{"formula": "Pb2HfNbO6", "sg": "P4/mmm", "xc": "MACE-MPA-0 (machine-learned potential)", "C44 [GPa]": 39.39, "νH": 0.348, "longitudinal sound velocity vl (polycrystalline) [km/s]": 5.107, "isotropic aggregate VS [km/s]": 2.464, "Debye temperature from elastic constants [K]": 340.8}
{"formula": "hexagonal Ru₂P (diruthenium phosphide)", "sg": "No. 189", "xc": "SevenNet-l3i5 (machine-learned potential)", "C44 [GPa]": 53.99, "νH": 0.445}
{"formula": "NiAs-type platinum monobismuthide", "xc": "MACE-MPA-0 (machine-learned potential)", "C44 [GPa]": 29.57, "νH": 0.377, "longitudinal sound velocity vl (polycrystalline) [km/s]": 3.111, "isotropic aggregate VS [km/s]": 1.383, "Debye temperature from elastic constants [K]": 161.9, "measured": "Debye temperature 157.6 K (single crystal, calorimetric, T^3 term of the low-temperature heat capacity in 0.1 T)"}
{"formula": "tetragonal BaAg₂Se₂", "sg": "No. 139", "xc": "PET-OMat-S (machine-learned potential)", "C44 [GPa]": 12.32, "νH": 0.336, "longitudinal sound velocity vl (polycrystalline) [km/s]": 3.261, "isotropic aggregate VS [km/s]": 1.622, "Debye temperature from elastic constants [K]": 183.8}